ordered Ba0.25Sr0.25Ca0.5O (P4/mmm); PBEsol (remark: doubtful: the cell and its end members may not have kept one structure); ΔH_mix relative to BaSr3O4 (Pm-3m) and BaCa3O4 (Pm-3m) 15.24 meV per atom
YC2 (C2/m); HSE06; cell volume per atom 13.1 A^3/atom; vs measured: YC2 (I4/mmm): volume 13.95 Å³/atom (diffraction)